Simulation summary

- PbIn₄S₃ (#139): HSE06 (remark: without LO-TO splitting) highest-frequency Γ mode without LO–TO splitting 208 cm^-1
- ordered Zn₀.₂₅Hg₀.₇₅Se (#38): PBEsol (remark: without LO-TO splitting) highest-frequency Γ mode without LO–TO splitting 197 cm^-1
- hexagonal gallium(II) sulfide: r²SCAN+D3(BJ) (remark: without LO-TO splitting) highest-frequency Γ mode without LO–TO splitting 367 cm^-1 [experiment: highest zone-centre phonon = 360.7 cm⁻¹ (β, 298 K, A1g mode, Raman)]
- GaCd₂CuSe₄ (#82): r²SCAN (remark: without LO-TO splitting) highest-frequency Γ mode without LO–TO splitting 242 cm^-1
- ZrHfSe₃Te (#156): r²SCAN+rVV10 (remark: without LO-TO splitting) highest-frequency Γ mode without LO–TO splitting 252 cm^-1
- CdI2-type tin diselenide, strained +3% in shear between [11-20] and [1-100]: rVV10 (remark: without LO-TO splitting) highest-frequency Γ mode without LO–TO splitting 221 cm^-1
- ε-SnAg₃: PBEsol (remark: without LO-TO splitting) highest-frequency Γ mode without LO–TO splitting 161 cm^-1
- TaPb₂ScO₆ (#38): PBEsol (remark: without LO-TO splitting) highest-frequency Γ mode without LO–TO splitting 745 cm^-1 [experiment: TaPb2ScO6 (Fm-3m): highest zone-centre phonon = 830 cm⁻¹ (Raman scattering)]